Computed values

With rVV10, we obtain for β-GaS in P63/mmc a calculated minimum direct energy gap of 1.14 eV. In experiments on GaS (P63/mmc), the smallest direct gap is 3.05 eV. Calculations on NaInSe2 in R-3m (on the r2SCAN structure) with G0W0@r2SCAN yield a calculated minimum direct energy gap of 2.46 eV. Calculations on γ-WO3 (at the r2SCAN geometry) with G0W0@PBE yield a calculated minimum direct energy gap of 3.01 eV. When it is measured, the smallest direct gap is 3.5 eV (direct optical gap, photoelectrochemical). With LAK, we obtain for zincblende BP (at the r2SCAN geometry) a calculated minimum direct energy gap of 3.77 eV. As measured, BP (F-43m) has a smallest direct gap of 4.25 eV (film, photo- and electroreflectance). With HSE06 hybrid DFT, we obtain for BaY2ZnO5 in Pnma a calculated minimum direct energy gap of 4.75 eV. Calculations on Ca12Al14O33 in I-4 with SCAN yield a calculated minimum direct energy gap of 2.19 eV. Measurements on Ca12Al14O33 (C12A7, I-43d) find a band gap of 7.0 eV. With HSE06 hybrid DFT, we obtain for tetragonal MgF2 (at the r2SCAN geometry) a calculated minimum direct energy gap of 9.47 eV. In experiments on MgF2 (P42/mnm), the band gap is 12.4 eV (reflectance). With r2SCAN0, we obtain for Cs2CdGe3Se8 in P212121 (based on the r²SCAN-rVV10 crystal structure) a calculated minimum direct energy gap of 3.30 eV. Experimentally, it has a band gap of 2.49 eV (orthorhombic). Calculations on β-Nb3Br8 with vdW-DF2 yield a calculated minimum direct energy gap of 0.38 eV. As measured, it has an optical gap of 0.37 eV (layer-dimerized low-temperature phase, single crystal, FTIR transmission spectroscopy). With LC-ωPBE, we obtain for Sr4V2O4(Se2O5)(SeO3)4 in Fdd2 (at the r2SCAN geometry) a calculated minimum direct energy gap of 9.68 eV. When Sr4V2O4(Se2O5)(SeO3)4 (Fdd2) is measured, the band gap is 2.66 eV (powder, UV-vis diffuse reflectance). Calculations on tetragonal BaWO4 (at the r2SCAN geometry) with LAK yield a calculated minimum direct energy gap of 5.46 eV. With r2SCAN0, we obtain for alpha-Mg3Bi2 a calculated minimum direct energy gap of 1.25 eV. Calculations on SrHI3O9 in P21/c with r2SCAN meta-GGA yield a calculated minimum direct energy gap of 3.73 eV. Calculations on CuAs2O4 in P42/mbc with PBE0 yield a calculated minimum direct energy gap of 4.42 eV. Calculations on topaz-OH (Al2SiO4(OH)2) in Pnma with rVV10 yield a calculated minimum direct energy gap of 5.07 eV. With QSGW, we obtain for zincblende InAs in F-43m (based on the r²SCAN-rVV10 crystal structure) a calculated minimum direct energy gap of 0.54 eV. When it is measured, the band gap is 0.35 eV (298 K). With r2SCAN meta-GGA, we obtain for mixed-valence perovskite CsAuBr3 a calculated minimum direct energy gap of 0.70 eV. When CsAuBr3 (I4/mmm) is measured, the band gap is 1.6 eV (optical measurement). Calculations on defect chalcopyrite CdGa2S4 (at the r2SCAN geometry) with G0W0@r2SCAN yield a calculated minimum direct energy gap of 3.74 eV. Experiment gives it a smallest direct gap of 3.25 eV (thiogallate, 300 K, forbidden transition, optical). With CAM-B3LYP, we obtain for cubic CsPbCl3 in Pm-3m (based on the r²SCAN-rVV10 crystal structure) a calculated minimum direct energy gap of 5.18 eV. Calculations on BaHgSe2 in Pmc21 (on the r2SCAN+rVV10 structure) with DD-r2SCANH with spin-orbit coupling yield a calculated minimum direct energy gap of 1.78 eV. In the lab, it shows a band gap of 1.56 eV (optical diffuse reflectance spectroscopy). With TASK, we obtain for chalcopyrite AgAlS2 in I-42d (at the r2SCAN geometry) a calculated minimum direct energy gap of 3.65 eV. When it is measured, the band gap is 3.13 eV (single crystal, room-temperature gap). Calculations on LiGaSe2 in Pna21 (on the r2SCAN structure) with mBJ yield a calculated minimum direct energy gap of 3.29 eV. When it is measured, the band gap is 3.66 eV (at 80 K, from the optical absorption edge, on a single crystal). With HISS, we obtain for CuCd(SeO3)2 in P21/c (on the r2SCAN structure) a calculated minimum direct energy gap of 4.95 eV. Calculations on zincblende CuCl in F-43m (at the r2SCAN geometry) with r2SCANh yield a calculated minimum direct energy gap of 1.92 eV. In the lab, it shows a band gap of 3.4 eV (direct).